DFT results

crystal & space group & system & functional & remark & result & measured \\
\hline
B3 MgTe & - & +1.6% biaxial strain in the (001) plane & HSE & - & calculated smallest direct gap 3.141 eV & unstrained MgTe (F-43m): band gap = 3.5 eV (quoted in the Experimental column of Table 1) \\
V2AlC MAX phase & P63/mmc & -3% uniaxial strain along [11-20], other dimensions held & GGA-PBEsol & without LO-TO splitting & highest zone-center phonon 756 cm⁻¹ & - \\